First-principles data

According to r2SCAN, a neutral Se monovacancy in Cr<sub>5</sub>Se<sub>2</sub>Te<sub>6</sub> [#12] (26-atom host supercell, chemical potentials taken from the elemental phases) has a formation energy of 2.20 eV.
According to MS0, Ni incorporated on the Co sublattice in inverse Heusler CoFe<sub>2</sub>Si (1/8 substitution) (remark: doubtful: it includes the strain energy of another functional's geometry) has a substitution energy of 0.09 eV.
At the vdW-DF3-opt2 level, the (100) surface plane of VCoNi<sub>2</sub>Si<sub>5</sub> (vanadium cobalt nickel silicide) [#44] (5.7 Å slab) shows a density of states within about 0.2 eV of the Fermi level of 0.490 states/eV per atom.
According to r2SCAN, a neutral O interstitial in Y-Zn-Ga compound Y<sub>3</sub>Zn<sub>4</sub>Ga<sub>4</sub> [#12] (33-atom host supercell, chemical potentials taken from the elemental phases) has a formation energy of -3.53 eV.
According to r2SCAN, the (010) surface plane of ordered In<sub>0.4</sub>Al<sub>0.6</sub>P<sub>0.6</sub>As<sub>0.4</sub> [#8] (4.0 Å slab) has an ionization potential of 5.84 eV.
At the optB88-vdW level, MnC6N6H8O2 [C2/m, no. 12] shows a largest spin moment on one atom of 4.465 μB.
According to HSE12s, the (110) surface plane of Ga-Bi compound GaBi<sub>2</sub> [#139] (13.2 Å slab) has a calculated band gap of 0.00 eV.
At the LDA level, a neutral vanadium monovacancy in CaCo<sub>3</sub>V<sub>4</sub>O<sub>12</sub> (calcium cobalt vanadium oxide) [#204] (40-atom host supercell, chemical potentials taken from the elemental phases) (remark: doubtful: it includes the strain energy of another functional's geometry) shows a formation energy of 6.05 eV.
According to optB88-vdW, the (101) surface of ZrTi4 [I4/m] (10.5 Å film) has a density of states within about 0.2 eV of the Fermi level of 1.532 states/eV per atom.
According to PBEsol, a neutral In-on-As antisite (site 4 of 7) in In5Ga2As7 [P1] (28-atom cell) (remark: doubtful) has a net spin moment of the cell of 0.443 μB and a largest spin moment on one atom of 0.047 μB.
According to vdW-DF2, the (110) surface plane of sodium tetrafluoroaluminate [#63] (7.1 Å slab) (remark: doubtful: it includes the strain energy of another functional's geometry) has a surface energy of 0.56 J/m².
At the PBEsol level, a neutral Ni monovacancy (10-fold site) in AsGeNi<sub>5</sub> [#123] (28-atom simulation cell) shows a density of states within about 0.4 eV of the Fermi level of 0.540 states/eV per atom.
According to r2SCAN, the (010) surface plane of Co-Pd-Ni compound Co<sub>2</sub>PdNi<sub>3</sub> [#12] (11.4 Å slab) has a surface energy of 2.40 J/m².
At the LDA level, ordered Si<sub>0.5</sub>Ge<sub>0.5</sub>O<sub>2</sub> [#20] (remark: doubtful: it includes the strain energy of another functional's geometry) shows an energy of mixing from SiO2 and GeO2 in the P212121 structure of 13.05 meV/atom.
According to HSE06, the (001) surface plane of Ti-Mo-Ir compound Ti<sub>3</sub>MoIr [#63] (4.4 Å slab) has a density of states within about 0.2 eV of the Fermi level of 0.546 states/eV per atom.
According to HSE06, the (110) surface of YAu8Al2 [C2/m] (8.1 Å film) (remark: doubtful: it includes the strain energy of another functional's geometry) has a surface energy of 0.95 J/m².
At the HSE06 level, Mg2PtAg3 [P2/m] shows a calculated band gap of 0.00 eV.
At the mBEEF level, the (100) surface of BaZn2AsSb [P4/nmm] (4.8 Å film) (remark: doubtful: it includes the strain energy of another functional's geometry) shows a surface energy of 0.43 J/m².
According to r2SCAN, the (001) surface of SrNi4P2 [P42/mnm] (7.0 Å film) has a surface energy of 1.44 J/m².
According to HISS, Zn incorporated on the Ni sublattice in Mo-Ni-Cu compound MoNi<sub>2</sub>Cu [#123] (1/16 substitution) has a density of states within about 0.4 eV of the Fermi level of 0.431 states/eV per atom.
According to HSE06, Pb incorporated on the In sublattice (11-fold site) in Ba-Au-In compound BaAu<sub>4</sub>In<sub>6</sub> [#187] (1/18 substitution) has a substitution energy of 0.47 eV.
According to r2SCAN, the Pd-Cu compound Pd<sub>2</sub>Cu [#139] has a lattice constant a of 2.731 Å, a lattice constant c of 11.12 Å, a density of 11.07 g/cm³, a mean distance to the nearest neighbour of 2.618 Å and a shortest distance between two atoms of 2.618 Å.
At the DD-RSH-CAM level, β-magnesium molybdate [#12] shows a calculated widest gap near the Fermi level of 7.481 eV and a calculated gap between filled and empty levels of 7.481 eV. In the lab, MgMoO4 (C2/m) shows an optical gap of 4.97 eV (the energy at which the edge's Urbach tails converge, from 100 to 500 K, by optical absorption, on a single crystal).
At the PBEsol level, the (110) surface plane of niobium diphosphide [#12] (9.0 Å slab) shows a surface energy of 1.77 J/m².
According to PET-OMat-S (machine-learned potential), the (10-10) surface of UPdIn [P-62m] (12.4 Å film) has a surface energy of 1.16 J/m².
According to r2SCAN, a neutral Ba monovacancy (12-fold site) in Ba-Ga compound BaGa [#139] (64-atom simulation cell) has a density of states within about 0.4 eV of the Fermi level of 0.727 states/eV per atom.
According to r2SCAN+rVV10+SOC, a 2D sheet of TaMoSe<sub>4</sub> (tantalum molybdenum selenide) [#51] (1L nanosheet) has a work function of 5.60 eV.
According to HSE06+D3(BJ), a sheet of 1T-Ta2CS2 [P-3m1] (3 layers) has a calculated band gap of 0.00 eV.
According to r2SCAN, a neutral As monovacancy (site 7 of 7) in InGa<sub>5</sub>AlAs<sub>7</sub> (indium gallium aluminum arsenide) [#160] (42-atom simulation cell) has a calculated gap between filled and empty levels of 0.000 eV.
According to TASK, Cr substituting for Rh in NaRhSe2 [R-3m] (1 in 7) has a calculated widest gap near the Fermi level of 1.108 eV and a calculated gap between filled and empty levels of 1.108 eV.
According to PET-OMAD-S (machine-learned potential), the (100) surface of AuAl [P4/nmm] (10.6 Å film) has a surface energy of 1.16 J/m².
According to PBEsol, the (100) surface of Np2Pt2In [P4/mbm] (3.8 Å film) (remark: not the ground state) has a surface energy of 1.57 J/m².